Computed values

monoclinic VLaO4 / HSEsol / cell parameter a: 6.642 Å / length of lattice vector b: 7.218 Å / unit-cell parameter c: 8.308 Å / unit cell parameter beta: 125.60 degrees; vs observed: b = 7.283 Å (powder XRD at ambient pressure, on the paper's own axes)
orthorhombic PbBr2 / LAK / formation energy from the elements: -1.13 eV atom⁻¹; vs observed: formation enthalpy -277.4 kJ/mol (298 K)
MoAg2I4O14 (C2/c), structure relaxed at the r²SCAN level / CAM-B3LYP / calculated band gap: 6.21 eV
Yb-211 (CuYb2BaO5) / DFT-PBEsol / cell volume per atom: 13.0 Å³ per atom; vs observed: volume 13.28 Å³/atom (diffraction)
Ruddlesden–Popper Ti2Sr3O7 (I4/mmm) / optB88-vdW / cell volume per atom: 13.0 Å³ per atom; vs observed: volume 12.92 Å³/atom (diffraction)
rock-salt KF / vdW-DF3-opt2 / cell parameter a: 5.311 Å; vs observed: a = 5.36 Å (rock salt, X-ray diffraction)
delta-NaAsSe2, r2SCAN+rVV10 optimized structure / HSE06 with spin-orbit coupling / calculated band gap: 1.62 eV; vs observed: NaAsSe2 (Pc): band gap 1.75 eV (powder, optical absorption edge)
chalcopyrite SnZnAs2 / DFT (LDA) / cell volume per atom: 24.3 Å³ per atom; vs observed: volume 25.04 Å³/atom (diffraction)
lithiophilite (MnLiPO4) / r2SCANh / formation energy from the elements: -2.50 eV atom⁻¹
Nd2Te3 (Pnma) / RPBE / cell parameter a: 12.475 Å / length of lattice vector b: 4.480 Å / unit-cell parameter c: 12.214 Å; vs observed: a = 12.186, b = 4.387, c = 11.869 Å (153 K, diffraction, on the paper's own axes)
TiMgLa2O6 (P2_1/c) / revTPSS / formation energy from the elements: -3.34 eV atom⁻¹
KH (Fm-3m) / r2SCAN+D4 / formation energy from the elements: -0.32 eV atom⁻¹; vs observed: formation enthalpy -57.7 kJ/mol (powder, tabulated standard enthalpy of formation)
Li4GeS4 (Pnma) / revPBE / cell volume per atom: 19.8 Å³ per atom; vs observed: volume 18.59 Å³/atom (diffraction)
Al2Ca3Si3O12 (Ia-3d) / r2SCAN+rVV10 / bulk modulus: 175 GPa; vs observed: bulk modulus 171.2 GPa (cubic garnet, ceramic, ultrasonic interferometry)
spinel Fe2ZnO4 / LAK / calculated direct band gap: 1.37 eV; vs observed: smallest direct gap 2.3 eV (spinel, optical)
Mn2O3 (Pbca) / r2SCAN+D4 / cell parameter a: 9.412 Å / length of lattice vector b: 9.437 Å / unit-cell parameter c: 9.307 Å; vs observed: a = 9.412, b = 9.418, c = 9.423 Å (diffraction, on the paper's own axes)